DFT results

At the AM05 level, rock-salt zirconium mononitride in Fm-3m, no. 225 (at 7.5 GPa) (remark: without LO-TO splitting) shows a highest optical phonon frequency at Γ of 527 cm⁻¹.
At the rigid-ion Morse (force field) level, antifluorite lithia (+1.2% biaxial strain in the (110) plane) (remark: without LO-TO splitting) shows a highest optical phonon frequency at Γ of 551 cm⁻¹. Measurements on unstrained Li2O (antifluorite, Fm-3m) find a highest zone-centre phonon of 520 cm⁻¹ (powder, Raman spectroscopy).
According to EAM (force field), CoNiCu in Cm (remark: without LO-TO splitting) has a highest optical phonon frequency at Γ of 300 cm⁻¹.
According to PBEsol, L10 FeNi in P4/mmm, no. 123 (at 6 GPa) (remark: without LO-TO splitting) has a highest optical phonon frequency at Γ of 316 cm⁻¹.
According to rev-vdW-DF2, PbBr2 in P63mc (remark: without LO-TO splitting) has a highest optical phonon frequency at Γ of 143 cm⁻¹.
According to LDA, trigonal ordered In$_{0.5}$Ga$_{0.5}$Sb in P3m1, no. 156 (remark: without LO-TO splitting) has a highest optical phonon frequency at Γ of 210 cm⁻¹.
According to MACE-MPA-0 (machine-learned potential), monoclinic SnMg$_2$SiP$_4$ in C2, no. 5 (remark: without LO-TO splitting) has a highest optical phonon frequency at Γ of 419 cm⁻¹.
According to MACE-MPA-0 (machine-learned potential), trigonal NbSiC$_2$ in P3m1, no. 156 (remark: without LO-TO splitting) has a highest optical phonon frequency at Γ of 713 cm⁻¹.
At the PET-OMat-S (machine-learned potential) level, RuCoPdSi6 in P3m1 (remark: without LO-TO splitting) shows a highest optical phonon frequency at Γ of 362 cm⁻¹.
At the PBEsol level, hexagonal ordered Zr$_{0.5}$Ti$_{0.5}$N in P-6m2, no. 187 (+0.75% biaxial strain in the (0001) plane) (remark: without LO-TO splitting) shows a highest optical phonon frequency at Γ of 676 cm⁻¹.
According to MACE-MPA-0 (machine-learned potential), tetragonal GeSc$_2$S$_4$ in I-4m2, no. 119 (remark: without LO-TO splitting) has a highest optical phonon frequency at Γ of 283 cm⁻¹.
At the GFN1-xTB (tight binding) level, TiO2 in P3221 (+0.8% biaxial strain in the (0001) plane) (remark: without LO-TO splitting) shows a highest optical phonon frequency at Γ of 832 cm⁻¹. In the lab, unstrained TiO2 (rutile, P42/mnm) shows a highest zone-centre phonon of 826 cm⁻¹ (B2g, highest Raman-active mode).